Benchmark for NiBr2 (R-3m)

### Lattice constant a
| source | value | notes |
|---|---|---|
| r²SCAN+rVV10 | 3.642 Å | calculated |
| PBE+D3(BJ) | 3.639 Å | calculated |
| rev-vdW-DF2 | 3.646 Å | calculated |
| expt. | 3.7 Å | X-ray diffraction |
| expt. | 3.708 Å | diffraction |

### Density
| source | value | notes |
|---|---|---|
| PBE | 4.36 g/cm³ | calculated |
| r²SCAN+U+rVV10 | 5.11 g/cm³ | calculated |
| r²SCAN+rVV10 | 5.19 g/cm³ | calculated |
| rev-vdW-DF2 | 5.213 g/cm³ | calculated |
| PBE+D3(BJ) | 5.232 g/cm³ | calculated |
| expt. | 5.1 g/cm³ | - |
| expt. | 5.098 g/cm³ | trigonal |

### Cohesive energy
| source | value | notes |
|---|---|---|
| PBE | 2.9 eV/atom | calculated |
| r²SCAN+rVV10 | 3.32 eV/atom | calculated |
| expt. | 2.97 eV per atom | - |
| expt. | 2.96 eV per atom | heats of formation |

### Band gap
| source | value | notes |
|---|---|---|
| r²SCAN+U+rVV10 | 2.50 eV | calculated |
| HSE06 | 3.41 eV | calculated |
| LDA (VWN) | 0.22 eV | calculated |
| r2SCAN | 1.60 eV | calculated |
| LDA | 0.22 eV | calculated |
| HSE03 | 2.92 eV | calculated |
| r²SCAN+rVV10 | 1.66 eV | calculated |
| rev-vdW-DF2 | 0.44 eV | calculated |
| r²SCAN0 | 4.75 eV | calculated |
| PBE+D3(BJ) | 0.59 eV | calculated |
| PBE | 0.63 eV | calculated |
| vdW-DF-C09 | 0.37 eV | calculated |
| WC | 0.51 eV | calculated |
| rVV10 | 0.63 eV | calculated |
| expt. | 3.5 eV | single crystal, 100 K, photoconductivity |

### Bulk modulus
| source | value | notes |
|---|---|---|
| rev-vdW-DF2 | 27.19 GPa | calculated |
| r²SCAN+U+rVV10 | 28.1 GPa | calculated |
| LDA | 33.87 GPa | calculated |
| expt. | 26.8 GPa | - |

### Lattice constant c
| source | value | notes |
|---|---|---|
| rev-vdW-DF2 | 18.14 Å | calculated |
| PBE+D3(BJ) | 18.14 Å | calculated |
| r²SCAN+rVV10 | 18.34 Å | calculated |
| expt. | 18.34 Å | trigonal |

### Volume
| source | value | notes |
|---|---|---|
| LDA | 21.29 Å³/atom | calculated |
| MACE-MPA-0+D3(BJ) (machine-learned potential) | 23.04 Å³/atom | calculated |
| CHGNet 0.3.0+D3(BJ) (machine-learned potential) | 21.94 Å³/atom | calculated |
| rVV10 | 23.92 Å³/atom | calculated |
| PBE | 27.75 Å³/atom | calculated |
| rev-vdW-DF2 | 23.2 Å³/atom | calculated |
| PET-OMat-S+D3(BJ) (machine-learned potential) | 22.9 Å³/atom | calculated |
| PBE+D3(BJ) | 23.12 Å³/atom | calculated |
| vdW-DF-C09 | 21.78 Å³/atom | calculated |
| r²SCAN+rVV10 | 23.29 Å³/atom | calculated |
| r²SCAN+U+rVV10 | 23.67 Å³/atom | calculated |
| expt. | 24.21 Å³/atom | diffraction |

### Curie-Weiss temperature
| source | value | notes |
|---|---|---|
| r²SCAN+U+rVV10 | 44 K | calculated |
| expt. | 48 K | in the basal plane, from the magnetic susceptibility, on a single crystal |
| expt. | 51 K | along c, from the magnetic susceptibility, on a single crystal |

### Formation energy
| source | value | notes |
|---|---|---|
| r²SCAN+U+rVV10 | -0.667 eV/atom | calculated |
| MACE-MPA-0+D3(BJ) (machine-learned potential) | -0.621 eV/atom | calculated |
| rVV10 | -0.666 eV/atom | calculated |
| LDA | -0.692 eV/atom | calculated |
| PBE | -0.397 eV/atom | calculated |
| r²SCAN+rVV10 | -0.902 eV/atom | calculated |
| PET-OMat-S+D3(BJ) (machine-learned potential) | -0.636 eV/atom | calculated |
| rev-vdW-DF2 | -0.602 eV/atom | calculated |
| PBE+D3(BJ) | -0.587 eV/atom | calculated |
| expt. | -212.1 kJ/mol, or -0.7328 eV/atom | formation enthalpy, 298.15 K |
| expt. | -216.3 kJ/mol, or -0.74731 eV/atom | formation enthalpy, 298 K |
| expt. | -50.7 kcal/mol, or -0.733 eV/atom | formation enthalpy, 298 K |